First-principles data

| crystal | space group | case | method | remark | theoretical band-gap energy [eV] | expt. |
|---|---|---|---|---|---|---|
| B3BaLiS6 | Cc | - | PBE0 | - | 4.61 | - |
| NaPtInPb | F-43m | (110) surface, 9.7 Å film | DFT-PBEsol | - | 0.00 | - |
| PbSeSnTe(11-20) | R3m | 8.8 Å slab | HSE06@PBE | - | 1.30 | - |
| InBP2 | R3m | - | DFT-PBE | doubtful: the gap is so narrow that the bands may be crossed or inverted | 0.02 | - |
| rhombohedral GeTe(11-20) | - | 4.2 Å slab | HSE06@PBE | - | 0.98 | bulk GeTe (R3m): optical gap 0.5 eV |
| CdSe2Zn | Cm | - | hybrid DFT (HSE06) | - | 1.98 | CdSe2Zn (alloy, F-43m): band gap 2.1 eV (experimental value quoted from Adachi's 2009 compilation) |
| CaCdF4(101) | P4/mmm | 6.4 Å slab | PBE0@PBE | - | 7.13 | - |
| wurtzite AlP | P63mc | (10-10) surface, 16.8 Å film | hybrid DFT (HSE06) | doubtful: the step to a band edge, which was taken from another method's bands, may not hold here | 2.56 | bulk AlP (phase not stated): band gap 2.5 eV (indirect, at low temperature) |